DFT-PBE predicts that Hf2CN (P4/mmm) has a ρ of 13.07 g/cc, an avg. NN distance rNN of 2.298 Å, an a-axis length of 3.254 Å, a cell length c of 4.597 Å and a mean Hf-site bond distance (CN = 6) of 2.300 Å.
DFT-PBE predicts that KScZr2O6 (Amm2) has an average volume per atom of 14.4 Å^3/atom.
MACE-MPA-0 (machine-learned potential) gives CoCu3 (Cmmm) a heat of formation of 0.12 eV per atom.
DFT (LDA) predicts that fluorite-type CoSi2 (Fm-3m) (+4.5% shear strain between [001] and [110]) has an average DOS within approximately ±0.2 eV of the Fermi level of 0.340 states/eV per atom, an average band velocity magnitude at EF of 7.370 10⁵ m/s, an energy relative to the unstrained structure of 7.749 meV atom⁻¹ and a τ of 4.402 GPa.
PBEsol+D3 gives NaO (disodium peroxide) (P-62m) an average volume per atom of 12.0 Å^3/atom. When it is measured, the volume is 12.48 Å³/atom (diffraction).
DFT-r2SCAN gives TaZrGe2 (Cmmm) (under 5 GPa) an average volume per atom of 17.3 Å^3/atom.
PBEsol+D3(BJ) predicts that KLiSnN2 (P-4m2) (biaxial ε∥ = +1%, (100) plane) has a calculated Eg (direct) of 0.751 eV.
DFT-PBEsol gives lacunar spinel Mo4GaSe8 (+1.6% biaxial (001) strain at constant perpendicular cell length) (remark: doubtful: the smearing may have much effect on the result) a spin polarization P close to the Fermi level of -21.77 % and a largest on-site spin moment of 0.176 μ_B.
DFT-PBE predicts that RbLuSe2 (R-3m) (under uniaxial strain of -3% in the [0001] direction) has a calculated Eg (direct) of 2.787 eV.
DFT-PBEsol gives ordered In0.25Ga0.75N (Cm) (+3% biaxial (100) strain at constant perpendicular cell length) an energy relative to the unstrained structure of 26.56 meV atom⁻¹ and a mean in-plane stress (negative in compression) of 10.72 GPa.
DFT-PBE gives 4H-zinc monosulfide (biaxial ε∥ = +2.4%, (0001) plane) an energy relative to the unstrained structure of 9.488 meV atom⁻¹ and a mean in-plane stress (negative in compression) of 3.216 GPa.
DFT-PBEsol gives Fe6CoNi5 (P4/mmm) (biaxial ε∥ = +1%, (001) plane) an out-of-plane strain normal to (001) of -1.155 %.